r2SCAN meta-GGA predicts that LuCu2BS4 in I-42m has an average volume per atom of 16.0 Å³/atom.

Experiment gives V3CAs (Cmcm) a volume of 12.21 Å³/atom (diffraction). r2SCAN meta-GGA predicts that V3CAs in Cmcm has an average volume per atom of 12.0 Å³/atom.

PBE+U predicts that GaCrVO4 in Imma has an average volume per atom of 10.8 Å³/atom.

r2SCAN meta-GGA gives Mn2CrNbO6 in R3 an average volume per atom of 11.1 Å³/atom.

r2SCAN meta-GGA predicts that cadmium orthovanadate in C2/m has an average volume per atom of 13.0 Å³/atom.

DFT (PBE) predicts that Be2(HSO4)2(SO4) in C2 has an average volume per atom of 13.8 Å³/atom.

r2SCAN meta-GGA gives Ba3Mn4As2P4 in Pmm2 an average volume per atom of 23.2 Å³/atom.

DFT (PBE) gives Sc3Pt5 in Cmmm an average volume per atom of 17.0 Å³/atom.

DFT (PBE) gives LiLaAs2 in P4/nmm an average volume per atom of 22.1 Å³/atom.

r2SCAN meta-GGA predicts that scheelite RbRuO4 has an average volume per atom of 18.7 Å³/atom.

r2SCAN+U gives BaFeAlO4 in C2 an average volume per atom of 15.6 Å³/atom.

Experiment gives Zn(HSeO3)2·2H2O (P21/c) a volume of 10.73 Å³/atom (diffraction). r2SCAN+rVV10 gives Zn(HSeO3)2·2H2O in P21/c an average volume per atom of 10.2 Å³/atom.

DFT (PBE) predicts that Co2Sb3As3 in R-3 has an average volume per atom of 20.6 Å³/atom.

Measurements on Li2CrF6 (P21/c) find a volume of 10.38 Å³/atom (diffraction). DFT (PBE) predicts that trirutile Li2CrF6 has an average volume per atom of 10.8 Å³/atom.

DFT (PBE) gives YFe6Co6 in Immm an average volume per atom of 12.6 Å³/atom.

r2SCAN meta-GGA predicts that TaCoSi in Pnma (nonmagnetic calculation) has an average volume per atom of 13.0 Å³/atom.

r2SCAN+rVV10 predicts that CsNaAu2S2 in Cm has an average volume per atom of 29.4 Å³/atom.

Experimentally, YCu2 (Imma) has a volume of 18.07 Å³/atom (diffraction). DFT (PBE) predicts that YCu2 in Imma has an average volume per atom of 18.1 Å³/atom.

r2SCAN meta-GGA predicts that LiSrNiF6 in C2/c has an average volume per atom of 13.0 Å³/atom.

r2SCAN meta-GGA predicts that Tl6GeO4(AsO4) in P3 has an average volume per atom of 20.7 Å³/atom.

DFT (PBE) predicts that cesium orthoborate in C2 (nonmagnetic calculation) has an average volume per atom of 25.4 Å³/atom.

r2SCAN+rVV10 gives Cs2PbF6 in P-3m1 an average volume per atom of 19.1 Å³/atom.

r2SCAN+rVV10 gives RbNiIO6 in P312 an average volume per atom of 15.0 Å³/atom.

r2SCAN meta-GGA predicts that AgYW2O8 in P-1 has an average volume per atom of 12.9 Å³/atom.

r2SCAN meta-GGA gives Rb4Pb4Sn5 in I4mm an average volume per atom of 42.6 Å³/atom.

In experiments on GdAlO3 (Pnma), the volume is 10.38 Å³/atom (295 K, diffraction). r2SCAN meta-GGA gives gadolinium orthoaluminate in R-3c an average volume per atom of 10.3 Å³/atom.

r2SCAN meta-GGA gives RbNaMn2N4 in R3 an average volume per atom of 14.8 Å³/atom.

r2SCAN meta-GGA gives NaHgBi in P6_3/mmc an average volume per atom of 31.7 Å³/atom.

r2SCAN meta-GGA gives TaMnGe in P-62m an average volume per atom of 15.0 Å³/atom.

r2SCAN+rVV10 predicts that Tl2Mn3Se4 in C222 has an average volume per atom of 25.4 Å³/atom.

r2SCAN+U predicts that Na3Mn2O5 in P-1 has an average volume per atom of 10.7 Å³/atom.

r2SCAN meta-GGA gives Tl6PoO12 in R-3 an average volume per atom of 14.0 Å³/atom.